Computed values

Formula & Space group & System & Functional & Result & measured \\
\hline
cubic TlCl & Fm3̄m & - & PBEsol & volume 31.8 Å³ per atom & TlCl (Pm-3m): volume = 29.68 Å³/atom (diffraction) \\
cubic NbRh₃ & Pm3̄m & - & r2SCAN & volume 14.4 Å³ per atom & volume = 14.43 Å³/atom (diffraction) \\
GeS & - & sheet & PBE & mean nearest-neighbour (NN) spacing 2.424 angstrom; out-of-plane distance between the outermost atoms 2.565 angstrom; lattice parameter a 3.652 angstrom; lattice parameter b 4.474 angstrom; average nearest-neighbor distance at the 3-coordinate S site 2.453 angstrom & - \\
Co3Cu3Sn2 & Amm2 & -4.5% biaxial strain in the (001) plane & PBEsol & volume 12.5 Å³ per atom & - \\
Mg2ZnO3 & Immm & -1.6% biaxial strain in the (010) plane & rigid-ion Morse (force field) & volume 9.2 Å³ per atom & - \\
cubic CaH₂ & Fm3̄m & - & PET-MAD-S 1.6 (machine-learned potential) & bulk modulus B0 43 GPa & - \\
L12 Fe₃Ni & Pm3̄m & at a pressure of 3 GPa & PBE & lattice parameter a 3.578 angstrom; density ρ 8.204 g/cm3; mean nearest-neighbour (NN) spacing 2.530 angstrom; average nearest-neighbor distance at the 12-coordinate Ni site 2.530 angstrom & - \\
monoclinic GeC₃O₈ & C2 & +2% uniaxial deformation along [100] & mBJ & theoretical electronic band gap 6.75 eV & - \\
monoclinic Ga₄P₂AsSb & Cm & [100], [010] shear strain component = +2.25% & GFN1-xTB (tight binding) & energy relative to the unstrained structure 0.930 meV per atom; shearing stress (τ) 0.545 GPa & - \\
Ge-I & - & - & Tersoff (force field) & Vickers hardness (empirical model) 8.746 GPa; longitudinal sound velocity vl (polycrystalline) 5.359 km/s; shear sound speed (polycrystalline) 3.296 km/s; elastic Debye temperature θD 382.9 K & Vickers hardness = 780 kgf/mm² (diamond), longitudinal speed of sound = 5.41 km/s, transverse speed of sound = 3.1 km/s (293 K), Debye temperature = 370 K (diamond) \\
MgCuO2 & P-6m2 & - & revPBE & density of states within about 0.2 eV of the Fermi energy 0.461 states/eV per atom; mean Fermi speed 2.880 10⁵ m/s & - \\
tetragonal TiNbC₂ & P4/mmm & - & r2SCAN & bulk modulus B0 290 GPa & - \\